Calculated properties

[HSE06] Zr6GaBi2 [P-62m], neutral Bi vacancy, 27-atom cell: DOS near EF (about ±0.4 eV) = 0.468 states/eV per atom
[r²SCAN+rVV10] SrAuBi [No. 216]: cell volume per atom = 30 A^3/atom; vs lab value: SrAuBi (P63/mmc): volume 28.80 Å³/atom (diffraction)
[PET-OMat-S (machine-learned potential)] Sc₂SbTe [No. 194]: bulk modulus B0 = 63 GPa
[r2SCAN] PtNi₆Ge [No. 187], neutral vacancy on the Ni sublattice (V_Ni) (site 2 of 2), 24-atom simulation cell: average displacement of first-nearest-neighbor atoms away from the defect site = -0.028 angstrom, maximum atomic displacement in the host lattice = 0.074 angstrom